{"compound": "intermetallic Co2Fe3", "space_group": "#12", "method": "MEAM (force field)", "remark": "without LO-TO splitting", "highest-frequency Γ mode without LO–TO splitting [cm-1]": 300}
{"compound": "GeO2 (germanium dioxide)", "space_group": "#14", "system": "keeping the TiO2 lattice", "method": "r2SCAN", "remark": "without LO-TO splitting", "highest-frequency Γ mode without LO–TO splitting [cm-1]": 849, "measured": "unstrained GeO2 (rutile-type, P42/mnm): highest zone-centre phonon = 873 cm⁻¹ (300 K, micro-Raman spectroscopy)"}
{"compound": "GePb4C", "space_group": "#8", "method": "PBEsol", "remark": "without LO-TO splitting", "highest-frequency Γ mode without LO–TO splitting [cm-1]": 598}
{"compound": "cubic barium disilicide", "method": "r2SCAN", "remark": "without LO-TO splitting", "highest-frequency Γ mode without LO–TO splitting [cm-1]": 351, "measured": "BaSi2 (orthorhombic, Pnma): highest zone-centre phonon = 486 cm⁻¹ (film, Raman microscopy)"}
{"compound": "barium magnesium chromium oxide Ba2MgCrO6", "space_group": "#225", "method": "HSE06", "remark": "without LO-TO splitting", "highest-frequency Γ mode without LO–TO splitting [cm-1]": 752}
{"compound": "Sr2SnO4", "space_group": "Pbam", "method": "r2SCAN", "remark": "without LO-TO splitting", "highest-frequency Γ mode without LO–TO splitting [cm-1]": 604}
{"compound": "Sr3N2 (strontium nitride)", "space_group": "#167", "method": "PBEsol", "remark": "without LO-TO splitting", "highest-frequency Γ mode without LO–TO splitting [cm-1]": 384}
{"compound": "KHClI", "space_group": "#6", "system": "at a pressure of 2 GPa", "method": "PBEsol", "remark": "without LO-TO splitting", "highest-frequency Γ mode without LO–TO splitting [cm-1]": 1194}
{"compound": "cadmium magnesium oxide CdMg3O4", "space_group": "#115", "method": "r2SCAN", "remark": "without LO-TO splitting", "highest-frequency Γ mode without LO–TO splitting [cm-1]": 636}
{"compound": "ZnAl2Se4 (zinc aluminum selenide)", "space_group": "#121", "system": "ε_biax = +1% in the (110) plane", "method": "HISS", "remark": "without LO-TO splitting", "highest-frequency Γ mode without LO–TO splitting [cm-1]": 419}
{"compound": "intermetallic W5Mo4", "space_group": "#139", "method": "EAM (force field)", "remark": "without LO-TO splitting", "highest-frequency Γ mode without LO–TO splitting [cm-1]": 252}
{"compound": "tantalum cobalt sulfide TaCo3S4", "space_group": "#215", "method": "MACE-MPA-0 (machine-learned potential)", "remark": "not the ground state; without LO-TO splitting", "highest-frequency Γ mode without LO–TO splitting [cm-1]": 372}